First-principles data

[r2SCAN] ZrSnGeSi3N8 [R3m], -1.2% [0001] uniaxial strain: lattice constant a = 5.842 Å, lattice constant c = 14.54 Å, density = 5.551 g/cm³, mean distance to the nearest neighbour = 1.909 Å, shortest distance from Ge to its first shell of neighbours = 1.873 Å, longest distance from Ge to its first shell of neighbours = 1.873 Å
[PBE] In3Ga3WO12 [R3]: lattice constant a = 9.464 Å, lattice constant c = 8.648 Å, density = 6.903 g/cm³, mean distance to the nearest neighbour = 1.966 Å
[GW (G0W0 from PBE)] 6H-carborundum [P6_3mc], P63mc starting geometry (form 2): calculated band gap = 2.87 eV; vs expt.: band gap = 3.03 eV (6H, 0 K, indirect)
[PET-MAD-S 1.6 (machine-learned potential)] ordered W0.25Mo0.75 [P2/m]: bulk modulus = 189 GPa
[PBE] CrAl3O6 [R3], under 1.5 GPa pressure: volume = 9.0 Å³/atom
[PBEsol+U] ScCu2GaO4 [P-3m1], -1.5% biaxial strain in the (0001) plane: mean electron effective mass = 0.43 m_e
[SevenNet-l3i5 (machine-learned potential)] Mg2CuZnO4 [R3m] (remark: without LO-TO splitting): highest zone-center phonon frequency = 564 cm-1
[PET-MAD-S 1.6 (machine-learned potential)] Mg2Hg2Se3Te [Cm]: bulk modulus = 43 GPa
[PBEsol] K6ZnS4 [P63mc], -0.75% uniaxial strain along [11-20] (remark: doubtful): hole mass (harmonic mean over directions) = 1.404 m_e
[LDA] LiCdPtSn [F-43m]: volume = 16.6 Å³/atom
[PET-MAD-S 1.6 (machine-learned potential)] La3Pb7 [Cmmm]: bulk modulus = 38 GPa
[LAK] CaPbHfTiO6 [Pm], under 3 GPa pressure (remark: doubtful: the cells may differ in a second way, such as a distortion that only some of them made, so their differences needn't come from the stated change): hole mass (harmonic mean over directions) = 1.099 m_e
[PBE+D3(BJ)] BiSbS3 [R3m], -1.5% [1-100] uniaxial strain: mean transverse strain = 0.493 %
[BKS (force field)] SiO2 [P6422], -0.75% uniaxial strain along [1-100]: volume = 13.8 Å³/atom; vs expt.: unstrained SiO2 (P6222): volume = 13.23 Å³/atom (diffraction)
[PBEsol] SnSe2 [Fd-3m], on the lattice of SnS2: density of states within about 0.4 eV of the Fermi level = 0.309 states/eV per atom
[r2SCAN] aluminum orthoniobate (AlNbO4) [P2_1/c]: hole mass (harmonic mean over directions) = 1.583 m_e